- Cd2Zn2S3Te (space group P3m1): Stillinger-Weber (force field) polycrystalline shear modulus in the Voigt-Reuss-Hill approximation 31.59 GPa, modulus of elasticity (Hill average) 84.26 GPa, second-order elastic constant C11 143.2 GPa, second-order elastic constant C12 65.78 GPa, second-order elastic constant C13 61.34 GPa, second-order elastic constant C33 106.5 GPa
- PbSe (space group #194): GFN1-xTB (tight binding) polycrystalline shear modulus in the Voigt-Reuss-Hill approximation 39.27 GPa, modulus of elasticity (Hill average) 103.3 GPa, total energy with respect to the NaCl-type structure 44.67 meV/atom, ν (Hill average) 0.315, vL (polycrystal) 4.002 km s⁻¹, S-wave velocity of the polycrystalline material 2.081 km s⁻¹; vs experiment: PbSe (Fm-3m): shear modulus = 25.3 GPa (300 K, from measured sound speeds, ultrasonic pulse-echo), Poisson's ratio = 0.291 (isotropic average of measured elastic constants), longitudinal speed of sound = 3200 m/s (300 K, ultrasonic pulse-echo); PbSe (NaCl type, Fm-3m): transverse speed of sound = 1760 m/s; PbSe (clausthalite, Fm-3m): Young's modulus = 66.9 GPa